Simulation summary

formula  space group  system  theory  volume [Å³/atom]  observed
cubic Sc₃CdIr₄Rh₄Al₄  No. 215  -  r2SCAN meta-GGA  14.9  -
Ba2IrCuAl4  Amm2  -2.4% biaxial strain in the (100) plane  r2SCAN meta-GGA  23.1  -
tetragonal Hf₂Ir₃CuSi₄  No. 115  -  DFT (PBEsol)  15.1  -
C4O2S4  P21/c  at 0.5 GPa  rVV10  16.0  C4O2S4 (P21/c) at ambient pressure: volume 17.27 Å³/atom (293 K, diffraction)